Calculated properties

nickel (Fm3̄m) by PBEsol -> Debye temperature derived from elastic moduli 521.4 K; vs measured: Debye temperature 477 K (compiled low-temperature limit)